NaMg3In2 (P4/mmm) / r2SCAN / V/N: 23.8 A^3/atom
Cs₂GeBrCl₃ (Imm2) / r²SCAN+rVV10 / V/N: 35.2 A^3/atom
Sc4SnN3 (P3m1) / r2SCAN / V/N: 14.1 A^3/atom
MgAuGa (P-62m) / PBEsol / V/N: 17.5 A^3/atom; vs measured: volume 17.62 Å³/atom (296 K, diffraction)
KNaTlPO₄ (P2₁/m) / r2SCAN / V/N: 15.5 A^3/atom
iodine pentoxide (C2) / r2SCAN / V/N: 15.2 A^3/atom
LiGaRh₄O₈ (F-43m) / r2SCAN / V/N: 10.9 A^3/atom
Mo₃ZnGa₂B₃ (Cmcm) / r2SCAN / V/N: 11.6 A^3/atom
LiTi₂O₄ (Imm2) / PBEsol / V/N: 9.8 A^3/atom; vs measured: LiTi2O4 (Fd-3m): volume 10.55 Å³/atom (diffraction)
ZnSi₂As₂ (P222₁) / r2SCAN / V/N: 22.0 A^3/atom
PdCuAl₂ (Fm-3m) / r²SCANh / V/N: 13.6 A^3/atom
Dion–Jacobson CsBiNb₂O₇ / HSE06 / V/N: 15.7 A^3/atom
Ca4Ga3Si5 (P-6m2) / r2SCAN / V/N: 21.1 A^3/atom
NiRu₂Be₂Ge (P-3m1) / r2SCAN / V/N: 11.1 A^3/atom
CoNiBe₃ (I4mm) / r2SCAN / V/N: 8.4 A^3/atom
Zr₃Ir₃BeP₂ (P-62m) / r2SCAN / V/N: 15.1 A^3/atom
Bi3TeBr7 (P3) / HSE06+D3 / V/N: 34.0 A^3/atom
trisodium phosphate (Pmn2₁) / r²SCAN+rVV10 / V/N: 13.4 A^3/atom
CsHg₂InF₆ (I-4) / r²SCAN+rVV10 / V/N: 22.4 A^3/atom
cubic distrontium silicide / HSE06 / V/N: 37.0 A^3/atom; vs measured: Sr2Si (Pnma): volume 33.35 Å³/atom (diffraction)
TlBiF4 (P21/m) / rev-vdW-DF2 / V/N: 18.5 A^3/atom
CaRh₂Be₂ (I4/mmm) / r2SCAN / V/N: 14.8 A^3/atom
La₂Cu₂O₂SeS (P4mm) / HSE06 / V/N: 17.6 A^3/atom
scheelite-type holmium orthovanadate / PBEsol / V/N: 11.5 A^3/atom; vs measured: HoVO4 (I41/amd): volume 13.30 Å³/atom (diffraction)